{"formula": "Sr17CaCu18P18", "sg": "P-3m1", "xc": "hybrid DFT (HSE06)", "theoretical E_gap [eV]": 0.58}
{"formula": "Li2AlBO4", "sg": "I-4", "xc": "DFT (r2SCAN)", "total magnetic moment per atom [μB/atom]": 0.00}
{"formula": "ordered Ag2Te0.5Se0.5(100) slab", "sg": "P21", "xc": "DFT (r2SCAN)", "γ_surf [J m-2]": 0.26}
{"formula": "Th3AsN3", "sg": "R-3", "xc": "DFT (r2SCAN)", "compression modulus [GPa]": 105}
{"formula": "diamond cubic silicon", "xc": "r²SCAN+rVV10", "atomic volume [Å³/atom]": 20.1, "measured": "volume 20.02 Å³/atom (300 K, diffraction)"}
{"formula": "NaFeAs2O7", "sg": "P21/c", "xc": "r²SCAN+U", "heat of formation [eV per atom]": -1.65}
{"formula": "Zn4BeS5(120) slab", "sg": "I-4", "xc": "DFT (r2SCAN)", "ionization potential (IP) [eV]": 6.41}
{"formula": "Ni47PdCu16", "sg": "I4/mmm", "xc": "DFT (r2SCAN)", "heat of formation [eV per atom]": 0.05}
{"formula": "orthorhombic strontium zirconate(001) slab", "sg": "Pnma", "xc": "DFT (r2SCAN)", "remark": "with the H2O split", "adsorption energy of H2O at a cation site [eV]": -1.96, "ΔΔE_ads(CO − H2O) at a metal/metalloid ion site [eV]": 1.54}
{"formula": "BiInSe3", "sg": "R3m", "xc": "the study of doping limits (r²SCAN+rVV10, against HSE06's band edges)", "E_C − E_F at the n-type doping limit [eV]": 0.09, "p-type doping limit above the VBM [eV]": -0.01}
{"formula": "Al4SiO8", "sg": "C2/m", "xc": "DFT (r2SCAN)", "heat of formation [eV per atom]": -3.19}
{"formula": "ordered Mg0.9375Cd0.0625", "sg": "P-6m2", "xc": "DFT (r2SCAN)", "density [g/cm3]": 2.22, "ΔE vs. competing phases [meV/atom]": 4, "cohesive energy per atom [eV per atom]": 1.69, "density of states at the Fermi level [per eV per atom]": 0.34}